{"compound": "VSeTe", "space_group": "P-3m1", "system": "sheet, 4 layers", "method": "LDA", "remark": "doubtful", "near-Fermi-level density of states (DOS, window half-width ≈ 0.2 eV) [states/eV per atom]": 0.608, "spin polarization near the Fermi level [%]": -7.27}
{"compound": "ordered Mg0.75Zn0.25O", "space_group": "R-3m, no. 166", "system": "(11-20) slab, t_film = 4.5 Å", "method": "HSE06", "conduction band minimum below the vacuum level [eV]": 3.17}
{"compound": "Pd3Au2CuSn6", "space_group": "P-3m1", "method": "SevenNet-0 (machine-learned potential)", "C44 [GPa]": 20.93, "VRH Poisson's ratio": 0.425}
{"compound": "Pt5Rh3", "space_group": "I4/mmm, no. 139", "system": "neutral V_Rh defect (next to 10 Pt and 2 Rh), Pt-rich environment, 32 atoms per supercell", "method": "MACE-MPA-0 (machine-learned potential)", "formation energy E_f [eV]": 0.88}
{"compound": "HfZr2N3", "space_group": "Immm", "system": "(001) surface, 14.4 Å film", "method": "PBE", "near-Fermi-level density of states (DOS, window half-width ≈ 0.2 eV) [states/eV per atom]": 0.362}
{"compound": "InGaAlPAs2", "space_group": "Cc, no. 9", "method": "PBEsol", "mean bond length at the In site for 4-fold coordination [angstrom]": 2.595, "mean bond length at the Ga site for 4-fold coordination [angstrom]": 2.429}
{"compound": "zincblende GaP", "space_group": "F-43m, no. 216", "system": "Ge_P defect, site fraction 1/16", "method": "PBEsol", "energy of substitution [eV]": 1.54}
{"compound": "Co3ZnSi5", "space_group": "P3m1", "system": "(11-20) surface, 3.8 Å film", "method": "WC", "near-Fermi-level density of states (DOS, window half-width ≈ 0.2 eV) [states/eV per atom]": 0.682}
{"compound": "ordered In0.5Ga0.5P0.5As0.5", "space_group": "P3m1, no. 156", "system": "neutral V_Ga defect, supercell of 36 atoms", "method": "LDA", "remark": "doubtful", "total spin magnetic moment of the cell [μB]": 0.118, "maximum spin magnetic moment on a single atom [μB]": 0.028}
{"compound": "TiSiO4", "space_group": "Cmmm, no. 65", "method": "PBE", "unit-cell parameter a [angstrom]": 6.283, "length of lattice vector b [angstrom]": 6.350, "cell parameter along the c axis [angstrom]": 2.801}
{"compound": "Zn2NCl", "space_group": "P3m1, no. 156", "method": "PBE+D3(BJ)", "B0 [GPa]": 49}
{"compound": "baddeleyite-type TiO2", "space_group": "P21/c", "system": "(100) surface, 9.4 Å film", "method": "HSEsol", "calculated lowest direct bandgap [eV]": 3.784, "expt.": "bulk TiO2 (anatase, I41/amd): smallest direct gap = 3.5 eV"}
{"compound": "ordered Zr0.2Ti0.8N", "space_group": "C2/m, no. 12", "system": "neutral V_Ti defect (site 2 of 2), supercell of 30 atoms", "method": "revTPSS", "near-Fermi-level density of states (DOS, window half-width ≈ 0.4 eV) [states/eV per atom]": 0.327}
{"compound": "In3NAs2", "space_group": "P3m1, no. 156", "system": "(11-20) slab, t_film = 4.0 Å", "method": "PBEsol", "calculated lowest direct bandgap [eV]": 1.483}
{"compound": "Mn2FeGe", "space_group": "Ama2, no. 40", "system": "(100) slab, t_film = 6.2 Å", "method": "PET-OMat-S (machine-learned potential)", "surface energy per unit area [J/m²]": 1.64}
{"compound": "GaS", "system": "Si_Ga defect in a sheet, site fraction 1/18", "method": "PBE", "remark": "doubtful", "total spin magnetic moment of the cell [μB]": 0.002, "maximum spin magnetic moment on a single atom [μB]": 0.000}
{"compound": "beta-Si3N4", "method": "SevenNet-l3i5+D3(BJ) (machine-learned potential)", "volume per atom [Å3/atom]": 10.4, "expt.": "volume = 10.42 Å³/atom (diffraction)"}
{"compound": "zinc-blende HgSe", "space_group": "F-43m", "system": "(110) surface, 11.1 Å film", "method": "PBE", "calculated electronic band gap [eV]": 0.31, "expt.": "bulk HgSe (F-43m): band gap = 0.0 eV (zero-gap material)"}
{"compound": "TaSnS2Se2", "space_group": "Pm, no. 6", "system": "P_Se defect (next to 2 Sn and 1 Ta), site fraction 1/8", "method": "LDA", "remark": "doubtful: it includes the strain energy of another functional's geometry", "energy of substitution [eV]": 1.39}
{"compound": "Pb12S10TeSe", "space_group": "C2/m, no. 12", "method": "PBEsol", "remark": "doubtful: it includes the strain energy of another functional's geometry", "E_f [eV per atom]": -0.52}
{"compound": "Ag3Cu5O4", "space_group": "P2/m, no. 10", "system": "Na_Ag defect (site 2 of 3), site fraction 1/6", "method": "PBE", "unit-cell parameter a [angstrom]": 4.321, "length of lattice vector b [angstrom]": 6.091, "cell parameter along the c axis [angstrom]": 7.002, "⟨d⟩ from the doped site to its 2 NNs [angstrom]": 2.163, "change in cell volume per atom [%]": 0.405}
{"compound": "TaWMo5P7", "space_group": "P3m1, no. 156", "system": "neutral V_Mo defect (site 3 of 5), 42-atom cell, chemical potentials of the pure elements", "method": "r2SCAN", "remark": "doubtful: it includes the strain energy of another functional's geometry", "formation energy E_f [eV]": 2.48}
{"compound": "4H-SnS2", "system": "sheet, layer number N = 1", "method": "r2SCAN+D3(BJ)", "valence band maximum below the vacuum level [eV]": 7.09, "expt.": "SnS2 (P-3m1): ionisation energy = 6.54 eV"}
{"compound": "YCo2B2", "space_group": "I4/mmm, no. 139", "system": "Fe_Co defect, site fraction 1/10", "method": "PBE", "near-Fermi-level density of states (DOS, window half-width ≈ 0.4 eV) [states/eV per atom]": 0.403}
{"compound": "SiGe", "space_group": "R-3m", "system": "(11-20) surface, 3.9 Å film, hydrogen-capped", "method": "PBE", "valence band maximum below the vacuum level [eV]": 5.05}
{"compound": "PdCd3", "space_group": "Pm-3m, no. 221", "system": "(111) slab, t_film = 9.6 Å", "method": "LDA", "work function Φ [eV]": 4.74}
{"compound": "CoNiCu2", "space_group": "P4mm", "system": "Ir substituting for Cu (next to 8 Cu and 4 Ni), under -3.6% of biaxial strain in the (001) plane, 1 in 18", "method": "LDA", "unit-cell parameter a [angstrom]": 2.359, "cell parameter along the c axis [angstrom]": 7.358, "⟨d⟩ from the doped site to its 12 NNs [angstrom]": 2.485, "change in cell volume per atom [%]": 0.819}
{"compound": "PdNi5", "space_group": "P2/m", "method": "MEAM (force field)", "volume per atom [Å3/atom]": 11.7}
{"compound": "ordered PbHf0.5Ti0.5O3", "space_group": "P4mm, no. 99", "system": "neutral V_O defect (next to 1 Ti), 40-atom cell, chemical potentials of the pure elements", "method": "r2SCAN+rVV10", "remark": "doubtful: it includes the strain energy of another functional's geometry", "formation energy E_f [eV]": 5.58}
{"compound": "In8Te3Se3S2", "space_group": "P3m1", "system": "Si substituting for In (site 4 of 8), 4.17% Si", "method": "PBE+D3", "remark": "doubtful", "total spin magnetic moment of the cell [μB]": 0.098, "maximum spin magnetic moment on a single atom [μB]": 0.010}
{"compound": "ZnAg3", "space_group": "P63/mmc, no. 194", "system": "neutral V_Zn defect, supercell of 24 atoms", "method": "LDA", "remark": "doubtful", "near-Fermi-level density of states (DOS, window half-width ≈ 0.4 eV) [states/eV per atom]": 0.303}
{"compound": "CuPt-ordered GaP0.5As0.5", "space_group": "R3m, no. 160", "system": "(11-20) slab, t_film = 4.0 Å", "method": "HSE06@PBE", "valence band maximum below the vacuum level [eV]": 5.83}